With DFT (r2SCAN), we obtain for the (010) surface of InGaP2 (space group Cm) (8.0 Å film) a surface formation energy of 0.76 J m-2.

With DFT (LDA), we obtain for 4H-PbI2 a calculated widest gap in the density of states around EF of 2.204 eV and a calculated ε(lowest unoccupied) − ε(highest occupied) of 2.204 eV. In experiments on PbI2 (P63mc), the band gap is 2.46 eV (nanostructure, 6 nm, band-edge photoluminescence peak wavelength).

With DFT (r2SCAN), we obtain for GaAlAsSb (space group Pmm2) an E_form of -0.38 eV atom⁻¹.

Calculations on the Ge_Sb defect in skutterudite SrRu4Sb12 (1 out of 24) with DFT (r2SCAN) yield a D(E) averaged from about 0.4 eV below to about 0.4 eV above EF of 0.523 states/eV per atom.

Calculations on the Ga_Zn defect (next to 10 Zn) in MgHfZn11 (space group P-1) (1 out of 22) with DFT (PBEsol) yield a D(E) averaged from about 0.4 eV below to about 0.4 eV above EF of 0.239 states/eV per atom.

With SCAN+rVV10, we obtain for the neutral Zr_Sn defect in Zr6RhSn (space group Pm-3) (32-atom host supercell) a D(E) averaged from about 0.4 eV below to about 0.4 eV above EF of 1.159 states/eV per atom.

With hybrid DFT (HSE06), we obtain for Ti2SnO6(10-10) surface (space group P-31m) (thickness t = 13.0 Å) a calculated energy band gap of 3.30 eV.

With PBEsol+DMFT, we obtain for RhZnSb(110) surface (space group F-43m) (thickness t = 4.3 Å) a highest long-lived on-site d-electron moment in the paramagnetic (PM) phase of 0.045 μ_B, a maximum instantaneous local moment of a d shell of 1.077 μ_B and a QP mass enhancement of 1.061.

With MACE-MPA-0 (machine-learned potential), we obtain for AuAlS2(101) surface (space group P42/m) (thickness t = 16.7 Å) a surface formation energy of 0.32 J m-2.

Calculations on Ga2Al2NP3 (space group P1) with DFT (r2SCAN) yield a calculated widest gap in the density of states around EF of 0.690 eV and a calculated ε(lowest unoccupied) − ε(highest occupied) of 0.690 eV.

Calculations on H2Al2TeSeO10 (space group C2) with SCAN+rVV10 (remark: doubtful) yield a directional harmonic mean hole mass ⟨1/mh*⟩⁻¹ of 3.275 m_0.

Calculations on an atomically thin sheet of ZrMoTe4 (space group Cm) (2 monolayers) with hybrid DFT (HSE06) (remark: doubtful: the average over energy may be far from the value at the Fermi level itself, and can even change the other way) yield a D(E) averaged from about 0.2 eV below to about 0.2 eV above EF of 0.284 states/eV per atom.